Al3P3N8 (P-6) | DFT (PBE) | V/N: 11.1 Å3/atom
Mg1 O4 Zn3 (Cm), [010]–[100] shear strain: +3.6% | DFT (PBEsol) | calculated smallest direct gap: 1.194 eV [expt.: Mg0.25Zn0.75O (alloy, wurtzite, P63mc): band gap 3.8 eV (film, 300 K, optical absorption)]
Co1 Pd1 (P-6m2) | EAM (force field) | V/N: 13.2 Å3/atom
Bi1 Sb1 Te3 (Pmc2_1), +1.6% isotropic strain within the (001) plane | PBE+D3(BJ) | longest center-to-vertex distance in the Sb coordination polyhedron: 3.301 Å | strain perpendicular to the (001) plane: -1.663 %